Simulation summary

Task: estimate the revTPSS result for L12 Pt₃Ag (Pm3̄m, cubic).
Answer: calculated bandgap 0.0 eV

Task: estimate the DFT-PBE result for ZnO (F-43m) (-1.2% uniaxial strain along [110]).
Answer: atomic volume 12 Å3/atom
Experimentally, unstrained ZnO (P63mc) has a volume of 11.80 Å³/atom (diffraction).

Task: estimate the DFT-PBEsol result for akimotoite (MgSiO₃) (R3̄, rhombohedral).
Answer: density 3.773 g/cc, mean nearest-neighbour distance 1.818 angstrom, lattice parameter a 4.748 angstrom, unit-cell parameter c 13.58 angstrom and average distance from Si to its 6 nearest neighbors 1.803 angstrom
Measurements on it find a density of 3.81 g/cm³ (ilmenite) and a = 4.728, c = 13.558 Å (single crystal, single-crystal X-ray diffraction).

Task: estimate the PW91+SOC result for Rh₂Sr (Fd3̄m, cubic).
Answer: DOS near E_F (about ±0.2 eV) 1.102 states/eV per atom

Task: estimate the DFT (r2SCAN) result for δ-Al₃Pd₂ (P3̄m1, trigonal).
Answer: atomic volume 16 Å3/atom

Q: What does DFT (r2SCAN) give for CuAl (P6̄m2, hexagonal)?
A: The atomic volume is 13 Å3/atom.
Experiment gives CuAl (C2/m) a volume of 14.03 Å³/atom (diffraction).

Q: What does DFT (r2SCAN) give for alpha-CsCl (under 3 GPa)?
A: The atomic volume is 31 Å3/atom.
As measured, CsCl (Pm-3m) at ambient pressure has a volume of 34.84 Å³/atom (diffraction).

Task: estimate the rSCAN result for cubic Na3SbSe4 (I-43m).
Answer: calculated bandgap 1.4 eV